According to r2SCAN meta-GGA, Tb2FeCoC2 (space group P4_2/mcm) has a crystal density of 8.06 g cm⁻³, a decomposition energy (negative if stable) of 34 meV/atom and a N(EF) of 0.20 per eV per atom. At the r2SCAN meta-GGA level, NaCaP (space group P4/nmm) shows a rigidity modulus of 33 GPa and an E-modulus of 80 GPa. At the r²SCAN+rVV10 level, CuAl2SiTe6 (space group P1) shows a net magnetic moment μ of 0.00 μB/atom. At the r²SCAN+rVV10 level, LaBi2ScO6 (space group P21) shows an E_form of -2.58 eV per atom. According to r²SCAN+U, FeOCl (space group Pmmn) has a bulk elastic modulus of 31 GPa. Measurements on it find a bulk modulus of 45 GPa (FeOCl type, 6 K, XRD equation of state). At the r2SCAN meta-GGA level, Ba4CuN3 (space group P-1) shows a crystal density of 5.00 g cm⁻³, a decomposition energy (negative if stable) of 29 meV/atom and an E_coh of 3.85 eV per atom. According to r2SCAN meta-GGA, YCoGe (space group Pnma) has an E_form of -0.63 eV per atom. At the r2SCAN meta-GGA level, In7Ge3 (space group I4/mmm) shows an E_form of 0.15 eV per atom.